First-principles data

Nb₃CoAl₃Ga₂ intermetallic [P6̄2m], at the lattice parameters of Nb₃CoAl₃Si₂ by HSE06 => calculated energy gap 0.00 eV
HfSc3Co2 [Fmm2] by HSEsol => lowest optical-branch frequency at the BZ center (negative for an imaginary mode) 109.4 cm^-1
IrB2 [Pmmn] by PBEsol => cell volume per atom 9.4 Å3/atom
TlSbF₆ [C2/m], (001) in-plane biaxial strain of +1%, no out-of-plane cell relaxation by PBEsol => ε_s 7.6
Cs₂NiO₂ (cesium nickel oxide) [I4/mmm] by PBEsol+U => net magnetization 0.40 μB per atom
Zr₂Rh₂AsP [P4̄m2] by optB88-vdW => cell volume per atom 18.6 Å3/atom
HfTiSe₄ (hafnium titanium selenide) [C2/c] by TPSS => near-Fermi-level density of states (DOS, window half-width ≈ 0.4 eV) 0.256 states/eV per atom
6H-ZnS, pressurized to 1.5 GPa by SCAN+rVV10 => cell volume per atom 18.9 Å3/atom [observed: ZnS (4-layer polytype, P63mc) at ambient pressure: volume 19.81 Å³/atom (diffraction)]
In₂Al₃GaAs₄P₂ [Cm], pressurized to 3 GPa by DD-RSH-CAM => calculated energy gap 1.52 eV
MgCu2SiS4 [I-42m] by PET-OMat-S (machine-learned potential) => cell volume per atom 18.9 Å3/atom [observed: MgCu2SiS4 (Pmn21): volume 18.83 Å³/atom (293 K, diffraction)]
ZnBeSe₂ (zinc beryllium selenide) [I4̄2d], +4.5% shear, axes [110] and [001] by PBEsol+D3 => total energy per atom referenced to zero strain 6.327 meV atom⁻¹, shear stress τ 2.375 GPa
LaTiTaO6 [P-31c] by r²SCAN+D3(BJ)-ATM => lowest optical-branch frequency at the BZ center (negative for an imaginary mode) 15.25 cm^-1, relative permittivity ε_r (electronic contribution, averaged over directions) 4.551, directionally averaged long-wavelength refractive index 2.133, n_e − n_o -0.209